PBE+D3(BJ) run on VPd2Te4Se2 [P3m1] finished: V/N = 22.6 A^3/atom
Stillinger-Weber (force field) run on CdZnS2 [P-4m2] finished: V/N = 22.2 A^3/atom
rev-vdW-DF2 run on CrSBr (chromium sulfur bromide) [Pmmn, #59] finished: V/N = 22.0 A^3/atom
MACE-MPA-0 (machine-learned potential) run on Ti4GeSi [P-6m2] finished: V/N = 15.5 A^3/atom
PET-OMAD-S (machine-learned potential) run on ordered In0.75Al0.25N [Pm, #6], ε_biax = -1.5% in the (001) plane finished: V/N = 13.9 A^3/atom
MACE-MPA-0 (machine-learned potential) run on TaSbO5 [Pm, #6] (remark: doubtful) finished: V/N = 14.2 A^3/atom
r²SCAN run on alpha-molybdenum monoboride, ε_biax = +3% in the (100) plane finished: V/N = 10.8 A^3/atom; vs measured: unstrained MoB (I41/amd): volume 10.23 Å³/atom (diffraction)
PET-OMat-S+D3(BJ) (machine-learned potential) run on CuAu-ordered In0.5Ga0.5Sb finished: V/N = 31.8 A^3/atom
GGA-PBEsol run on RbLaSi4 [Pmmm, #47] finished: V/N = 26.0 A^3/atom
GGA-PBE run on CdHgZnS3 [P3m1, #156] finished: V/N = 24.3 A^3/atom
vdW-DF run on ordered Hf0.5Zr0.5O2 [P-4m2, #115], at 6 gigapascals finished: V/N = 11.4 A^3/atom
GGA-PBEsol run on Y2AlAs3 [P-6m2] finished: V/N = 22.5 A^3/atom
GGA-PBEsol run on TaSbV2O10 [P4, #75], ε_biax = +1.6% in the (001) plane finished: V/N = 13.1 A^3/atom
r²SCAN run on HfNb2TiO8 [Pm, #6], at 4 gigapascals finished: V/N = 11.5 A^3/atom
MACE-MPA-0 (machine-learned potential) run on CaCdAl [P-62m] finished: V/N = 24.2 A^3/atom
r²SCAN run on MgCdZnO3 [P3m1], -2% biaxial strain in the (11-20) plane finished: V/N = 10.5 A^3/atom
MACE-MPA-0 (machine-learned potential) run on MgHgIn4S8 [F-43m, #216] finished: V/N = 23.5 A^3/atom
SevenNet-0 (machine-learned potential) run on Li2ZrTeO6 [R3, #146], ε_biax = +1.6% in the (0001) plane finished: V/N = 11.4 A^3/atom; vs measured: unstrained Li2ZrTeO6 (R3): volume 10.70 Å³/atom (diffraction)
LDA run on TiCu [P-6m2, #187] finished: V/N = 13.2 A^3/atom; vs measured: TiCu (P4/mmm): volume 14.08 Å³/atom (diffraction)
PET-MAD-S 1.6 (machine-learned potential) run on layered LiTiO2 [R-3m, #166] finished: V/N = 9.0 A^3/atom
GGA-PBEsol run on CsTlSn2Cl6 [P4/mmm, #123] finished: V/N = 32.8 A^3/atom
PET-MAD-S 1.6 (machine-learned potential) run on gray tin (tin) finished: V/N = 35.6 A^3/atom; vs measured: volume 34.19 Å³/atom (diffraction)
PET-OMAD-S (machine-learned potential) run on Nb2Si3C5 [R3m, #160] finished: V/N = 11.8 A^3/atom
AM05 run on NiTiSb [F-43m] finished: V/N = 16.8 A^3/atom; vs measured: volume 16.87 Å³/atom (diffraction)